Simulation summary

Measurements on Co2TiO4 (Fd-3m) find a density of 5.1 g/cm³. r²SCAN+U+rVV10 gives spinel dicobalt titanate in Fd-3m a density of 5.10 g/cm3 and an energy above the convex hull of competing phases of 31 meV/atom.
r²SCAN+rVV10 gives Ag2ReCl6 in I4/m a density of 4.42 g/cm3 and a cohesive energy Ec of 3.17 eV atom⁻¹.
DFT (r2SCAN) predicts that C4CsCuMg in I-4m2 has a volume per atom of 20.9 Å³/atom.
r²SCAN+rVV10 predicts that Pb2PdF6 in Cmce has a volume per atom of 16.0 Å³/atom.
r²SCAN+U predicts that Mn3O11Ta6 in P-3m1 has a net magnetic moment μ of 0.00 μB per atom.
DFT (PBE) predicts that Ca3Cu3ZnGa in Cmc21 has a density of 4.38 g/cm3, an energy above the convex hull of competing phases of 19 meV/atom, a cohesive energy Ec of 2.75 eV atom⁻¹ and a density of states at the Fermi level of 0.66 per eV per atom.
DFT (PBE) gives BaO3V in P6_3/mmc a volume per atom of 14.0 Å³/atom.
DFT (r2SCAN) predicts that HKMn2S2 in P4/mmm has an enthalpy of formation of -0.92 eV atom⁻¹.
DFT (r2SCAN) predicts that Ca8Na2O9 in R-3m has a volume per atom of 13.7 Å³/atom.
DFT (r2SCAN) gives Lu3NiPd2Ga3 in P-62m a net magnetic moment μ of 0.00 μB per atom.
a test of r²SCAN's magnetic order (no splitting calculated) predicts that CrLi2O4V in P4_122 has a HSE06 mean altermagnetic band splitting of 0.000 eV.
r²SCAN+rVV10 predicts that Zr2SBr2 in R-3m has an enthalpy of formation of -1.58 eV atom⁻¹.
DFT (PBE) gives KHfAsTe in R3m a volume per atom of 29.2 Å³/atom.
DFT (r2SCAN) predicts that CaNaSb in F-43m has a density of 3.08 g/cm3, an energy above the convex hull of competing phases of 7 meV/atom and a cohesive energy Ec of 2.86 eV atom⁻¹.
HSEsol predicts that CsAlI4 (caesium tetraiodoaluminate) in Pnma has a calculated direct band gap of 4.25 eV, a density of 3.92 g/cm3 and an energy above the convex hull of competing phases of 14 meV/atom.
DFT (PBEsol) predicts that Fe8N in I4/mmm has a ρph(300 K) along the most conductive axis of 25.28 uOhm cm, an average phonon-limited current spin polarization of 48 %, a magnitude of the mean phonon-limited current spin polarization of 48 % and a maximum current spin polarization in any direction (electron–phonon scattering only) of 55 %.
r²SCAN+rVV10 gives Cs2Pb2S3 in R-3m an enthalpy of formation of -0.86 eV atom⁻¹.
DFT (r2SCAN) gives CsAuICl2 in I4/mmm a density of 4.85 g/cm3 and an energy above the convex hull of competing phases of 37 meV/atom.
DFT (PBE) predicts that NbS2 (niobium(IV) sulfide) in P6_3/mmc (no spin) has a volume per atom of 21.9 Å³/atom.
DFT (r2SCAN) predicts that Cr2F12GaK4 in I4_1md has a largest atomic magnetic moment of 3.05 Bohr magnetons, a magnetization of 0.00 T and a min(E_non-FM) − EFM of -8 meV per magnetic atom.
PBE+U gives FeLi3O5Si in P1 a density of 3.67 g/cm3.
DFT (r2SCAN) gives PaUTi in P63/mmc an enthalpy of formation of -0.03 eV atom⁻¹.
DFT (r2SCAN) predicts that F6InNa2Tl in Pc has an enthalpy of formation of -2.73 eV atom⁻¹.
In experiments on C2Na2Pd (P-3m1), the smallest direct gap is 2.09 eV (powder, diffuse reflectance). hybrid DFT (HSE06) predicts that C2Na2Pd in P-3m1 has a calculated electronic band gap of 1.50 eV.